Formula	Symmetry	Theory	Enthalpy of formation [eV per atom]	measured
A15 Nb3Te	-	DFT-r2SCAN	-0.23	-
orthorhombic TaW	Cmmm, #65	DFT-r2SCAN	-0.06	-
monoclinic TiW4	C2/m, #12	DFT-r2SCAN	-0.06	-
cubic perovskite BaNpO3	-	DFT-r2SCAN	-3.39	-
WNi3	I4/mmm	DFT-r2SCAN	-0.04	-
orthorhombic BaLaSi2	Cmcm, #63	DFT-r2SCAN	-0.69	-
rhombohedral Sb2Se3	R-3m, #166	r²SCAN+rVV10	-0.27	Sb2Se3 (Pnma): formation enthalpy -128 kJ/mol, or -0.265 eV per atom (at 298.15 K, by direct synthesis calorimetry)
monoclinic SrPt2Bi2	P21/m, #11	r²SCAN+rVV10	-0.62	-